DFT-PBEsol gives a sheet of GeSe a theoretical widest gap near the Fermi level of 0.870 eV and a theoretical gap between filled and empty levels of 0.870 eV.
DFT-PBEsol predicts that monoclinic Hf$_5$AlN$_8$ in Pm, monoclinic (close pair) (remark: doubtful: the moment doesn't fit the electron count, so bands are partly filled on this k-mesh) has a theoretical widest gap near the Fermi level of 1.218 eV and a theoretical gap between filled and empty levels of 0.000 eV.
WC predicts that trigonal Ga$_5$AlP$_6$ in P3m1, trigonal has a theoretical widest gap near the Fermi level of 1.301 eV and a theoretical gap between filled and empty levels of 1.301 eV.
optB88-vdW gives Sb$_\text{Mg}$ in trigonal MgIn$_2$HfO$_6$ in P-3m1, trigonal (1 in 4) a theoretical widest gap near the Fermi level of 0.675 eV and a theoretical gap between filled and empty levels of 0.000 eV.
In the lab, MnO (Fm-3m) shows a band gap of 3.6 eV. DFT-PBE gives rhombohedral MnO in R-3m, rhombohedral a theoretical widest gap near the Fermi level of 0.878 eV and a theoretical gap between filled and empty levels of 0.878 eV.
HSE06@PBE predicts that a neutral S vacancy (site 1 of 2) in 3R-MoS2 in R3m (under +1.5% of biaxial strain in the (0001) plane, 36-atom cell) (remark: doubtful) has a theoretical widest gap near the Fermi level of 0.707 eV.
r2SCAN0 gives Bi$_\text{Se}$ in trigonal CdBeSeTe in P3m1, trigonal (1 in 9) (remark: doubtful) a theoretical widest gap near the Fermi level of 1.272 eV and a net spin moment of the cell of 1 μB.
r2SCANh gives monoclinic MgSn$_2$O$_3$ in P2$_1$/m, monoclinic a theoretical widest gap near the Fermi level of 1.518 eV and a theoretical gap between filled and empty levels of 1.518 eV.